Simulation summary

CaPd3Ti4O12 (Im-3), electrons
functional: HSE06 with spin–orbit coupling
max. power factor/τ (T = 300 K): 31 ×10¹⁰ W/(m K² s)
max. power factor/τ (T = 600 K): 63 ×10¹⁰ W/(m K² s)
max. power factor/τ (T = 900 K): 77 ×10¹⁰ W/(m K² s)

LaMg2AuSn (I4mm)
functional: PBEsol with spin–orbit coupling
critical temperature for superconductivity with Coulomb parameter μ* = 0.10: 0.00 K
critical temperature for superconductivity with Coulomb parameter μ* = 0.16: 0.00 K

lead cadmium oxide (PbCdO$_{3}$) (Pnma), n-type carriers
functional: HSE06 with spin–orbit coupling
max. power factor/τ (T = 300 K): 1.5 ×10¹⁰ W/(m K² s)
max. power factor/τ (T = 600 K): 4.3 ×10¹⁰ W/(m K² s)
max. power factor/τ (T = 900 K): 7.7 ×10¹⁰ W/(m K² s)

cesium platinum sulfide (Cs$_{2}$Pt$_{3}$S$_{4}$) (Fmmm), temperature: 600 K
functional: r²SCAN+rVV10
phonon frequency below which 50% of the heat is carried for a grain size of 100 nm: 71 cm-1
phonon frequency below which 90% of the heat is carried for a grain size of 100 nm: 150 cm-1

MnSn2(BO3)2 (C2/m), at 300 K
functional: r²SCAN+U+rVV10
median group velocity of heat-carrying phonons along the direction of highest thermal conductivity: 1.8 km s⁻¹
median τ of heat-carrying phonons along the κ$_{max}$ direction: 12 ps

Sr4SbNTe (Cmcm)
functional: DFT-HSE06
clamped-ion dielectric permittivity ε(∞): 6.66
refr. index: 2.58
refractive index anisotropy (Δn): 0.076
below-gap reflectance: 0.195
clamped-ion polarisability: 33.8 Å³ per formula unit

tetragonal Rb$_{2}$TeI$_{6}$
functional: r²SCAN+rVV10 and r²SCAN
band center of the strongest IR absorption: 156 cm-1
absolute infrared intensity of the most intense band: 546 km/mol
total IR intensity: 935 km/mol
wavenumber of the highest-lying longitudinal polar phonon: 177 cm-1

barium magnesium copper phosphide (Ba$_{2}$Mg$_{2}$CuP$_{3}$) (P6$_{3}$/mmc), temperature: 300 K
functional: DFT-r2SCAN
a-axis phonon thermal conductivity κ$_{ph}$: 3.0 W m⁻¹ K⁻¹
phonon thermal conductivity along b: 3.0 W m⁻¹ K⁻¹
κ$_{L}$,c: 2.4 W m⁻¹ K⁻¹

Cd4Te3S (Pmm2)
functional: r²SCAN+rVV10 and r²SCAN
remark: signs depend on the cell's orientation
piezoelectric modulus e$_{15}$: 0.14 C m⁻²
piezoelectric modulus e$_{24}$: -0.14 C m⁻²
piezoelectric modulus e$_{31}$: 0.12 C m⁻²
piezoelectric modulus e$_{32}$: -0.13 C m⁻²
piezoelectric modulus e$_{33}$: -0.02 C m⁻²

strontium copper indium sulfide (SrCuInS$_{3}$) (P2$_{1}$/m), n-type carriers
functional: HSE06 with spin–orbit coupling
max. power factor/τ (T = 300 K): 5.5 ×10¹⁰ W/(m K² s)
max. power factor/τ (T = 600 K): 17 ×10¹⁰ W/(m K² s)
max. power factor/τ (T = 900 K): 28 ×10¹⁰ W/(m K² s)

UB2O6 (C2/c)
functional: r²SCAN+rVV10
V/N: 12.4 Å³/atom
measured: volume 12.85 Å³/atom (diffraction)

MgBeSi$_{2}$As$_{4}$ (I$\bar{4}$)
functional: DFT-r2SCAN
remark: signs depend on the cell's orientation
second-order non-linear optical coefficient d14: -48.0 pm/V
second-order non-linear optical coefficient d31: 9.79 pm/V

Sr$_{2}$Zn$_{3}$(PO$_{4}$)$_{2}$(TeO$_{3}$)$_{2}$ (P2$_{1}$/c)
functional: DFT-r2SCAN
remark: has imaginary modes; without LO-TO splitting
highest optical phonon frequency at Γ: 1098 cm-1

indium tin telluride (InSnTe) (R$\bar{3}$m), temperature: 600 K
functional: r²SCAN+rVV10
median speed of heat-carrying phonons along the lowest-κ direction: 1.1 km s⁻¹
median phonon lifetime (heat-carrying modes, minimum-κ direction): 58 ps

GaAlN2 (I-42d)
functional: DFT-r2SCAN
frequency of the most intense Raman mode: 653 cm-1
integrated intensity of the strongest Raman line as a percentage of the total: 37
Raman efficiency of the strongest peak: 42 ×10⁻⁹ per cm per sr
Raman efficiency (total): 110 ×10⁻⁹ per cm per sr
average electronic contribution to the dielectric constant: 4.80
measured: Al0.5Ga0.5N (alloy, P63mc): electronic permittivity 4.4 (film, in the basal plane, infrared ellipsometry)

ilmenite-type ZnGeO3 (R-3)
functional: DFT-r2SCAN
thermal-expansion term (dE_g/dT)_TE at 300 K: -0.20 meV/K
implicit (lattice dilation) part of the zero-point bandgap correction: -66 meV
implicit (lattice dilation) shift of E$_{g}$ at 300 K from its static-lattice value: -101 meV